DFT results

formula	space group	system	experiment	method	remark	result
V3Ru	Fm-3m	(110) surface, 10.4 Å film	-	mBEEF	-	electronic DOS in a window of about ±0.2 eV centered on the Fermi energy 0.941 states/eV per atom
BaLaPd2Sb2	P-3m1	(11-20) facet, film thickness 9.1 Å	-	MS-PBEl	doubtful	electronic DOS in a window of about ±0.2 eV centered on the Fermi energy 0.561 states/eV per atom
Hf4MoPd3	P4/mmm	-	-	HSE12s	-	electronic DOS in a window of about ±0.2 eV centered on the Fermi energy 0.705 states/eV per atom
TaSn3S4Se4	Pm	sheet, 3 layers	-	N12	doubtful	electronic DOS in a window of about ±0.2 eV centered on the Fermi energy 0.237 states/eV per atom
MgZr2	-	(10-11)-oriented film, thickness of about 14 Å, with substitution of the outermost Mg by In	-	hybrid DFT (HSE06)	-	electronic DOS in a window of about ±0.2 eV centered on the Fermi energy 0.779 states/eV per atom
YNbSi	I4/mmm	(100) facet, film thickness 7.9 Å	-	hybrid DFT (HSE06)	-	electronic DOS in a window of about ±0.2 eV centered on the Fermi energy 0.923 states/eV per atom
InSn	I41/amd	(110) facet, film thickness 6.9 Å	-	DFT (PBEsol)	-	electronic DOS in a window of about ±0.2 eV centered on the Fermi energy 0.409 states/eV per atom
WRh8	-	(110)-oriented film, ~11 Å thick ({100} of the parent cubic lattice)	-	vdW-DF-cx	-	electronic DOS in a window of about ±0.2 eV centered on the Fermi energy 1.201 states/eV per atom
Sr2CaAu	Pnma	(010) facet, film thickness 10.3 Å	-	r2SCAN+D3(BJ)	-	electronic DOS in a window of about ±0.2 eV centered on the Fermi energy 0.876 states/eV per atom
TiMoSn	I4/mmm	-	-	hybrid DFT (HSE06)	-	electronic DOS in a window of about ±0.2 eV centered on the Fermi energy 0.542 states/eV per atom
CaAg2Zn2	I4/mmm	(100) surface, 4.2 Å film	-	DFT (LDA)	doubtful	electronic DOS in a window of about ±0.2 eV centered on the Fermi energy 0.457 states/eV per atom
RuPt2Al4	R-3m	-	-	DFT (PBEsol)	-	electronic DOS in a window of about ±0.2 eV centered on the Fermi energy 0.267 states/eV per atom; Voigt–Reuss–Hill shear modulus 89.62 GPa; Hill-averaged Young's modulus 230.1 GPa; c11 307.0 GPa; c12 118.4 GPa; c13 111.3 GPa
Y5Au4Al	P4/mmm	(101) facet, film thickness 13.9 Å	-	DFT (r2SCAN)	-	electronic DOS in a window of about ±0.2 eV centered on the Fermi energy 0.666 states/eV per atom
LaRhPtAl2	P4/nmm	-	-	DFT (r2SCAN)	-	electronic DOS in a window of about ±0.2 eV centered on the Fermi energy 0.506 states/eV per atom
MgHf3N	Cmcm	(110) facet, film thickness 9.4 Å	-	DFT (r2SCAN)	-	electronic DOS in a window of about ±0.2 eV centered on the Fermi energy 0.812 states/eV per atom
LaNiGe	P4/nmm	(100) facet, film thickness 10.5 Å	-	DFT (r2SCAN)	-	electronic DOS in a window of about ±0.2 eV centered on the Fermi energy 0.839 states/eV per atom
Ti6CoCu	I4/mmm	-	-	N12	-	electronic DOS in a window of about ±0.2 eV centered on the Fermi energy 1.108 states/eV per atom
BaSrCuGe	R3m	(11-20) surface, 8.6 Å film	-	optB88-vdW	-	electronic DOS in a window of about ±0.2 eV centered on the Fermi energy 0.736 states/eV per atom
L21 MnCu2Al	-	-	ordered moment 3.7 μB (for Mn, 77 K, neutron diffraction)	optB86b-vdW	-	electronic DOS in a window of about ±0.2 eV centered on the Fermi energy 0.353 states/eV per atom; average electron speed at the Fermi level 7.169 10⁵ m/s; spin polarization near the Fermi level -4.22 %; highest spin magnetic moment among all atomic sites 3.288 μB
Pt4AuCu	P4/mmm	(110) facet, film thickness 7.8 Å	-	AM05	-	electronic DOS in a window of about ±0.2 eV centered on the Fermi energy 1.220 states/eV per atom
SrNi2Ge	R-3m	(11-20) facet, film thickness 4.1 Å	-	OFR2	-	electronic DOS in a window of about ±0.2 eV centered on the Fermi energy 0.468 states/eV per atom
Mg3Y2Sc	P4/mmm	(110) surface, 7.8 Å film	-	DFT (r2SCAN)	-	electronic DOS in a window of about ±0.2 eV centered on the Fermi energy 1.301 states/eV per atom
ordered W1.5Mo0.5Cr	P4/mmm	(101) facet, film thickness 8.7 Å	-	DFT (PBEsol)	-	electronic DOS in a window of about ±0.2 eV centered on the Fermi energy 0.993 states/eV per atom
Sc5Au4In	P4/mmm	(110) facet, film thickness 9.5 Å	-	hybrid DFT (HSE06)	-	electronic DOS in a window of about ±0.2 eV centered on the Fermi energy 0.603 states/eV per atom